orthorhombic Rb$_2$BeSiO$_4$ in Cmc2$_1$ by DFT (r2SCAN) -> net spin moment 0.00 μB/atom
trigonal potassium barium copper antimonide KBaCu$_2$Sb$_2$ in P$\bar{3}$m1 by DFT (r2SCAN) -> bulk resistivity at room temperature 20.6 μΩ·cm
ScNbB3 in Cmcm by DFT (r2SCAN) -> ρ$_{ph}$(300 K) along the best-conducting direction (r2SCAN) 8.63 μΩ·cm
hexagonal potassium tin arsenide KSnAs in P6$_3$mc by hybrid DFT (HSE06) -> calculated VBM–CBM gap 1.17 eV; vs expt.: optical gap 0.65 eV (from a Tauc plot for an indirect gap, at an unstated temperature, by diffuse reflectance)
monoclinic aluminum telluride Al$_2$Te$_5$ in C2/m by r2SCAN+rVV10 -> ΔH$_f$ -0.38 eV/atom
tetragonal calcium cobalt silicide CaCo$_2$Si$_2$ in I4/mmm by DFT (r2SCAN) -> ρ$_{ph}$(300 K) along the best-conducting direction (r2SCAN) 8.44 μΩ·cm, resistivity anisotropy ρ$_{max}$/ρ$_{min}$ (r2SCAN) 1.68, ρ$_{ph}$(77 K) from Ziman's formula with r2SCAN 1.06 μΩ·cm, phonon-limited temperature coefficient of resistivity α (r2SCAN, 300 K) 0.406 % per K, τ$_{Drude}$(300 K) 24.9 fs, r2SCAN plasma frequency 4.12 eV
rhombohedral RbLiTeO$_3$ in R3m by DFT (r2SCAN) -> volume per atom 19.1 A^3/atom
LuYIr₂ in Fm3̄m, cubic by DFT-PBE -> net spin moment 0.00 μB/atom